First-principles data

* tetragonal HfCoPt2 (I4/mmm, tetragonal), (100) facet, 7.8 Å thick film: hybrid DFT (HSE06) calculated band-gap energy 0.0 eV
* orthorhombic LaIrGa3 (Fmm2, orthorhombic): hybrid DFT (HSE06) calculated band-gap energy 0.0 eV
* orthorhombic lanthanum diselenide (LaSe2) (Immm, orthorhombic): hybrid DFT (HSE06) calculated band-gap energy 1.9 eV; vs lab value: LaSe2 (P21/c): band gap 1.06 eV (film, optical transmission)
* triclinic Ni4Bi2Sb2AsP3 (P1, triclinic): hybrid DFT (HSE06) calculated band-gap energy 0.0 eV
* tetragonal ErRu2Sn (I4/mmm, tetragonal): HSE12s calculated band-gap energy 0.0 eV
* rhombohedral Ti2CAs (R-3m, rhombohedral), (11-20) facet, 6.3 Å thick film: BEEF-vdW calculated band-gap energy 0.0 eV
* tetragonal ScTi2PtN (I4/mcm, tetragonal), (100) facet, 8.5 Å thick film: DFT (r2SCAN) calculated band-gap energy 0.0 eV
* Ti6Ir5 (Cmmm): hybrid DFT (HSE06) calculated band-gap energy 0.0 eV
* orthorhombic LaAuGaAl2 (Imm2, orthorhombic), (100) facet, 6.5 Å thick film: SCAN+rVV10 calculated band-gap energy 0.0 eV
* WMo2O8 (P-3m1), sheet, 2 layers: hybrid DFT (HSE06) calculated band-gap energy 0.0 eV
* ZnGa2Te4 (I-42m): DFT (PBEsol) calculated band-gap energy 0.4 eV; vs lab value: ZnGa2Te4 (phase not stated): band gap 1.35 eV (298 K, defect chalcopyrite structure uncertain)
* orthorhombic Cd2HgSe2Te (Imm2, orthorhombic), (010) facet, 11.1 Å thick film: DFT (r2SCAN) calculated band-gap energy 1.1 eV
* Hf3TiIn (Cmcm), (001) surface, 8.7 Å film: hybrid DFT (HSE06) calculated band-gap energy 0.0 eV
* monoclinic CsHgFCl2 (P21/m, monoclinic), (010) facet, 11.2 Å thick film: hybrid DFT (HSE06) calculated band-gap energy 4.1 eV
* orthorhombic WCrB (Immm, orthorhombic), (100) facet, 9.1 Å thick film: optB86b-vdW calculated band-gap energy 0.0 eV
* tetragonal Ga2Al (P4/mmm, tetragonal), (001) facet, 18.4 Å thick film: hybrid DFT (HSE06) calculated band-gap energy 0.0 eV
* FrLuSe2, (11-20) film, roughly 8 angstroms thick, using the ordered phase's crystallographic axes: hybrid DFT (HSE06) calculated band-gap energy 2.8 eV
* rhombohedral MgPt2Zn2Ga2 (R-3m, rhombohedral), (11-20) facet, 4.3 Å thick film: DFT (PBEsol) calculated band-gap energy 0.0 eV
* Cu2SiTe3 (Cc): hybrid DFT (HSE06) calculated band-gap energy 0.8 eV
* tetragonal Sr2PdIn2Sn4 (I4/mmm, tetragonal), (101) facet, 11.4 Å thick film: DFT (r2SCAN) calculated band-gap energy 0.0 eV
* HfPd2P2 (P-3m1): hybrid DFT (HSE06) calculated band-gap energy 0.0 eV
* orthorhombic Hg3SSe2 (Cmc21, orthorhombic): HLE17 (remark: doubtful: so small a gap may close between the k-points) calculated band-gap energy 0.0 eV
* MgZrN2, (001) film, t_film ≈ 11 Å, surface ∥ parent {11-20}_hex, Cd replacing the outermost Mg: hybrid DFT (HSE06) calculated band-gap energy 2.3 eV
* Cu2ZnO3 (Pmmn): hybrid DFT (HSE06) calculated band-gap energy 0.0 eV